Task: estimate the DFT (PBE) result for beta-Mg3As2 in P-3m1.
Answer: volume 22.0 Å³ per atom
In the lab, Mg3As2 (Pn-3m) shows a volume of 22.70 Å³/atom (diffraction).

Task: estimate the DFT (PBEsol) result for Mo2Al3 in No. 69.
Answer: volume 15.6 Å³ per atom

Q: What does PET-OMat-S+D3(BJ) (machine-learned potential) give for AgAlSTe in No. 25 (remark: without LO-TO splitting)?
A: The highest zone-center phonon is 333 cm⁻¹.

Task: estimate the DFT (PBEsol) result for PdNi in P-6m2.
Answer: volume 12.8 Å³ per atom

Q: What does DFT (PBEsol) give for ordered InP0.5As0.5 in No. 115 (+0.5% (001) biaxial strain)?
A: The volume is 26.7 Å³ per atom.

Q: What does PBE0@PBE give for ordered GaP0.5As0.5 in No. 115 (+0.75% [110]/[001] shear strain)?
A: The theoretical smallest direct gap is 2.270 eV.
As measured, GaP0.5As0.5 (alloy, F-43m) has a smallest direct gap of 2.04 eV (polycrystal, 1e+17 carriers per cm³, 300 K, electroreflectance).

Q: What does r2SCAN meta-GGA give for Nb2TaAsO10 in No. 6 (-1% strain applied along the [010] axis)?
A: The theoretical band gap is 0.70 eV.

Task: estimate the SevenNet-0 (machine-learned potential) result for SrAl2HfO6 in I-42m.
Answer: formation energy -3.06 eV per atom

Q: What does DFT (PBEsol) give for TaSiC2 in No. 156?
A: The formation energy is -0.01 eV per atom.

Task: estimate the rVV10 result for Al2ZnP2I2 in No. 160 (at 4 GPa).
Answer: lattice constant a 3.852 Å, lattice constant c 80.60 Å, density 4.186 g/cm³, mean distance to the nearest neighbour 2.517 Å, shortest distance from Al to its first shell of neighbours 2.307 Å and longest distance from Al to its first shell of neighbours 2.911 Å

Q: What does revPBE give for AlAuFeMn in No. 216 (remark: doubtful)?
A: The density of states within about 0.2 eV of the Fermi level is 0.384 states/eV per atom and the spin polarisation near the Fermi level is 57.39 %.

Task: estimate the PET-MAD-S 1.6 (machine-learned potential) result for ordered KIn1.5Ga1.5 in No. 160.
Answer: formation energy 0.07 eV per atom

Q: What does SevenNet-0 (machine-learned potential) give for PbHfSr2O6 in No. 123?
A: The volume is 14.9 Å³ per atom.

Task: estimate the DFT-LDA result for AlB3As4 in No. 44.
Answer: density of states within about 0.4 eV of the Fermi level 0.156 states/eV per atom

Q: What does DFT (PBEsol) give for ZrCaO3 in No. 99 (in the PbZrO3 lattice)?
A: The lowest optical phonon at the zone centre (negative if imaginary) is 47.63 cm⁻¹.

Task: estimate the r2SCAN meta-GGA result for Sn4Ge3Si5 in Cm (remark: doubtful: it includes the strain energy of another functional's geometry).
Answer: formation energy 0.22 eV per atom